First-principles data

cubic perovskite lead hafnium oxide, at 6 GPa
functional: PBE
a-axis length: 4.106 Å
density ρ: 10.40 g/cm3
mean NN distance: 2.223 Å
distance from oxygen to the closest atom in its first coordination shell: 2.053 Å
longest O bond length in the first coordination shell: 2.053 Å
ΔV/V$_{0}$: -3.294 %

WNb3 (space group P4/mmm), +1.6% biaxial strain in the (100) plane
functional: revPBE
density of states N(E) averaged over approximately E$_{F}$ ± 0.2 eV: 1.143 states/eV per atom
elastic strain energy: 4.741 meV/atom
average in-plane stress (σ$_{xx}$ + σ$_{yy}$)/2 (tensile > 0): 2.842 GPa

B$_{2}$PN, isolated sheet
functional: r2SCAN
remark: without LO-TO splitting
maximum zone-center phonon frequency (no LO-TO splitting): 1254 cm^-1

Ag2Al2SeS3 (space group C2), -1.5% biaxial strain in the (001) plane
functional: HSE06@PBE
computed band gap: 2.9 eV

TiRu$_{3}$O$_{8}$ (space group C2/m), -3% uniaxial strain along [001]
functional: MACE-MPA-0 (machine-learned potential)
volume: 11 Å^3/atom

antiperovskite Mn$_{3}$GaC, no spin
functional: PBEsol
a-axis length: 3.738 Å
density ρ: 7.837 g/cm3
mean NN distance: 2.024 Å
expt.: Mn3GaC (cubic antiperovskite, Pm-3m): a = 3.896 Å (powder, 291 K, crystallographic study)

SrCaTiO$_{4}$ (space group I4mm), -2% biaxial strain in the (001) plane
functional: RPBE
hole eff. mass (directional harmonic avg.): 1.512 m0

ordered K$_{1.5}$Li$_{0.5}$O (space group Pn$\bar{3}$m)
functional: r2SCAN
formation energy per atom: -1.1 eV per atom

ordered Mg$_{0.25}$Zn$_{0.75}$S (space group P$\bar{4}$3m)
functional: PBE
a-axis length: 5.508 Å
density ρ: 3.465 g/cm3
mean NN distance: 2.376 Å
distance from zinc to the closest atom in its first coordination shell: 2.367 Å
longest Zn bond length in the first coordination shell: 2.367 Å

RuMnAl$_{2}$ (space group P4/mmm)
functional: LDA
density of states N(E) averaged over approximately E$_{F}$ ± 0.2 eV: 0.644 states/eV per atom
Fermi velocity averaged over the Fermi surface: 3.660 10⁵ m/s
spin polarization P close to the Fermi level: -49.85 %
maximum site-projected spin moment: 2.147 Bohr magnetons

rocksalt stannous telluride (space group Fm$\bar{3}$m)
functional: PBEsol
volume: 31 Å^3/atom
expt.: volume 31.45 Å³/atom (diffraction)

cadmium metastannate (CdSnO$_{3}$) (space group R32)
functional: MACE-MPA-0+D3(BJ) (machine-learned potential)
volume: 13 Å^3/atom

Si$_{4}$C$_{3}$Ge (space group Amm2), +1.6% uniaxial strain along [010]
functional: r2SCAN
density of states N(E) averaged over approximately E$_{F}$ ± 0.2 eV: 0.095 states/eV per atom
elastic strain energy: 2.657 meV/atom
uniaxial stress (tension positive): 4.202 GPa

SnPtSe$_{4}$ (space group P2/m), -0.5% biaxial strain in the (100) plane
functional: r2SCAN+D3(BJ)
longest Sn bond length in the first coordination shell: 2.700 Å
strain perpendicular to the (100) plane: 0.715 %

HfZrTiSiO$_{8}$ (space group P2), -1% biaxial strain in the (100) plane
functional: MACE-MPA-0+D3(BJ) (machine-learned potential)
elastic strain energy: 1.690 meV/atom
average in-plane stress (σ$_{xx}$ + σ$_{yy}$)/2 (tensile > 0): -2.230 GPa

alpha-aluminium trifluoride (space group R$\bar{3}$c), +2.25% shear strain between [1-100] and [11-20]
functional: LDA
elastic strain energy: 1.264 meV/atom
τ: 1.759 GPa